Simulation summary

formula; space group; system; theory; remark; result; measured
MoSSe; P-6m2; Sc substituting for Mo (next to 6 S), 1 in 8; optB88-vdW; doubtful: it includes the strain energy of another functional's geometry; substitution energy -0.38 eV; -
Ti2PtAu (110); P4/mmm; 8.0 Å thick layer; WC; doubtful: it includes the strain energy of another functional's geometry; surface energy 2.06 J/m2; -
InAlP2; Pmn21; (100) surface, 4.0 Å film; DFT (r2SCAN); -; ionization energy 6.01 eV; -
Ga4As3N; P-43m; neutral As antisite on the Ga site, 32-atom supercell; AM05; doubtful; density of states within about 0.4 eV of the Fermi level 0.067 states/eV per atom; -
NiCuAl (11-20); P3m1; 5.3 Å thick layer; DFT (PBE); -; work function 3.99 eV; -
ordered Mo0.5W0.5O3; P-1; -; DFT (PBEsol); doubtful; calculated band gap 1.67 eV; -
ordered W0.5Mo0.5N; Pmc2_1; neutral N-site vacancy (next to 4 Mo and 2 W), 32-atom supercell; DFT (PBEsol); -; density of states within about 0.4 eV of the Fermi level 0.427 states/eV per atom; -
MoP (11-20); P-6m2; 8.0 Å thick layer; DFT (PBEsol); -; "mean distance to the nearest neighbour 2.400 Å; distance between the film's outermost nuclei 6.664 Å; shortest distance between two atoms 2.368 Å"; -
hcp Co; -; -; DFT (PBE); -; "density of states within about 0.2 eV of the Fermi level 0.856 states/eV per atom; spin polarisation near the Fermi level -63.62 %; largest spin moment on one atom 1.593 μB"; ordered moment 1.72 μB (for Co, 0 K, neutron diffraction)
ordered MgSn0.5Ge0.5N2; Pc; -; DFT (PBEsol); doubtful; formation energy -0.54 eV/atom; -
thortveitite (Sc2Si2O7); -; -; DFT (PBE); doubtful: it includes the strain energy of another functional's geometry; formation energy -3.11 eV/atom; -
MgYTl; P-62m; -; DFT (PBE); -; volume 25.7 Å³/atom; volume 24.92 Å³/atom (diffraction)